Calculated properties

We ran PET-MAD-S 1.6+D3(BJ) (machine-learned potential) on Be2Cl3I (Cm) and found that its volume is 25.8 Å³ per atom.
When Bi3AuNi (P21/m) is calculated with HISS, the volume is 24.5 Å³ per atom.
We ran r²SCAN on CaNiC (P42/mmc) and found that its volume is 15.7 Å³ per atom.
When Ge4Se3S (Pm) is calculated with r2SCAN+rVV10, the volume is 23.0 Å³ per atom.
We ran GGA-PBEsol on inverse Heusler CoTi2Si and found that its volume is 13.1 Å³ per atom.
We ran N12 on Al8Mg (I4/mmm) and found that its volume is 16.5 Å³ per atom.
As measured, ZnS (8-layer polytype, P63mc) has a volume of 19.71 Å³/atom (diffraction). When 9R-zinc sulphide is calculated with HSE, the volume is 20.0 Å³ per atom.
We ran GGA-PBEsol on SnHgAg2SSe3 (Cm) and found that its volume is 26.4 Å³ per atom.
When Li2Pb2S3 (C2/m) is calculated with r²SCAN, the volume is 23.1 Å³ per atom.
We ran GGA-PBEsol on Sc2LuF9 (R-3) and found that its volume is 12.6 Å³ per atom.
When In2ScLuN4 (P2/m) is calculated with mBEEF, the volume is 12.6 Å³ per atom.
When CdMgTe2 (R3m) is calculated with r²SCAN, the volume is 34.5 Å³ per atom.
We ran LDA on Cr2LaSi2C (P4/mmm) ([001] axis strained uniaxially by +0.5%) and found that its volume is 13.9 Å³ per atom.
When AlMo2ZrN4 (P3m1) is calculated with PET-OMAD-S (machine-learned potential), the volume is 12.1 Å³ per atom.
When Mo4Ti (R-3m) is calculated with GGA-PBEsol, the volume is 15.3 Å³ per atom.
Experimentally, AuSr (P21/m) has a volume of 29.10 Å³/atom (diffraction). When AuSr (R-3m) is calculated with GGA-PBEsol, the volume is 34.6 Å³ per atom.
We ran GGA-PBEsol on Pb3S2Se (I4/mmm) and found that its volume is 26.6 Å³ per atom.
When Ni2LaBaAs2 (P-3m1) is calculated with AM05, the volume is 21.5 Å³ per atom.
We ran HSE on ZnTi3O (P63/mmc) and found that its volume is 13.6 Å³ per atom.
We ran r²SCAN on Mg4LaY (F-43m) and found that its volume is 27.1 Å³ per atom.
We ran r²SCAN on GaB3N4 (P-43m) and found that its volume is 7.2 Å³ per atom.
We ran AM05 on Hf2As2Se (P-3m1) and found that its volume is 21.8 Å³ per atom.
We ran r²SCAN on Cd2Ge2P3Sb (C2) and found that its volume is 24.5 Å³ per atom.
We ran HSE on SnThNa2S4 (P2/m) and found that its volume is 24.7 Å³ per atom.
We ran r2SCAN+SOC on Ag2PdY3 (P4/mmm) (under 1 GPa) and found that its volume is 22.7 Å³ per atom.
When Al2RhPt3Y2 (P3m1) is calculated with r²SCAN, the volume is 18.4 Å³ per atom.
When MgZn2O3 (I4/mmm) (+2.25% biaxial strain in the (001) plane) is calculated with LAK, the volume is 10.1 Å³ per atom.
When RbCs3Te2 (P-4m2) is calculated with r2SCAN+D3(BJ), the volume is 56.8 Å³ per atom.
When ZnCoHf (Cmcm) ([100] axis strained uniaxially by +1.5%) is calculated with SevenNet-l3i5 (machine-learned potential), the volume is 15.2 Å³ per atom.
When SnPdNi2 (P4/mmm) is calculated with PET-OMat-S (machine-learned potential), the volume is 14.2 Å³ per atom.
When Li2CdGeSe2Te2 (Fmm2) (-1% biaxial strain in the (010) plane) is calculated with LDA, the volume is 25.5 Å³ per atom.
When CdNa2OTe (P4/mmm) is calculated with r²SCAN, the volume is 19.4 Å³ per atom.